cuprite red copper oxide / MACE-MPA-0 (machine-learned potential) / volume per atom 13.2 Å³ per atom; vs experiment: volume = 12.96 Å³/atom (diffraction)